SevenNet-l3i5 (machine-learned potential) predicts that Li₃NpSe₄ [No. 69] has a shear modulus (Hill average) of 21.12 GPa, a Young's modulus (Hill average) of 54.04 GPa, a Poisson's ratio (Hill average) of 0.280, a longitudinal speed of sound in a polycrystal of 3.501 km/s, a transverse speed of sound in a polycrystal of 1.937 km/s and an elastic Debye temperature of 232.3 K.
SevenNet-l3i5+D3(BJ) (machine-learned potential) gives CsO₈Sb₂Ta [No. 12] a lowest optical phonon at the zone centre (negative if imaginary) of 39.21 cm⁻¹.
DFT (PBEsol) gives F₆LiRbZr [No. 149] a bulk modulus of 26 GPa.
HSE06 hybrid DFT gives TiNbCd8 [P4/m] (on the lattice of TiNbAu8) a magnetic moment of 0.42 μB/atom.
TM predicts that SeSiSr₃ [No. 74] (remark: doubtful: it includes the strain energy of another functional's geometry) has a formation energy of -0.90 eV/atom.
HSE06 hybrid DFT gives ScInPbCl6 [P312] (+1% uniaxial strain along [0001]) a calculated band gap of 4.36 eV.
optPBE-vdW predicts that CoIr₉Ru₂ [No. 123] (remark: doubtful) has a magnetic moment of 0.05 μB/atom.
SCAN predicts that AlAs₃GaIn [No. 107] has a density of states within about 0.2 eV of the Fermi level of 0.318 states/eV per atom.
DFT-LDA predicts that AlAuB₄ [No. 191] (external pressure of 6 GPa) has a density of states within about 0.2 eV of the Fermi level of 0.143 states/eV per atom.
r2SCAN meta-GGA gives BrClIn₂O₆ [No. 160] a bulk modulus of 20 GPa.
r²SCAN-L predicts that AgAl₆Co₂Cu [No. 156] has a volume of 14.7 Å³/atom.
MACE-MPA-0 (machine-learned potential) gives Ni2Pd [P2/m] a shear modulus (Hill average) of 67.82 GPa, a Young's modulus (Hill average) of 181.5 GPa, a Poisson's ratio (Hill average) of 0.338, a longitudinal speed of sound in a polycrystal of 5.291 km/s, a transverse speed of sound in a polycrystal of 2.618 km/s and an elastic Debye temperature of 376.8 K.
HSE06 hybrid DFT predicts that AsMg₂P₇ [No. 1] has a longest distance from Mg to its first shell of neighbours of 2.927 Å.
HSE06 hybrid DFT gives Ag₃Ga₂Se₆Tl [No. 82] a calculated smallest direct gap of 0.828 eV.
Experimentally, unstrained F2OSb2Sr2Ti2 (I4/mmm) has a = 4.109 Å. r2SCAN meta-GGA gives F₂OSb₂Sr₂Ti₂ [No. 139] ((001) plane strained biaxially by +1%) a lattice constant a of 4.146 Å, a lattice constant c of 20.85 Å, a density of 5.266 g/cm³, a mean distance to the nearest neighbour of 2.439 Å, a shortest distance from F to its first shell of neighbours of 2.492 Å and a longest distance from F to its first shell of neighbours of 2.492 Å.
PET-MAD-S 1.6+D3(BJ) (machine-learned potential) predicts that BeCaP₂Se₃Te₃ [No. 1] has a volume of 28.1 Å³/atom.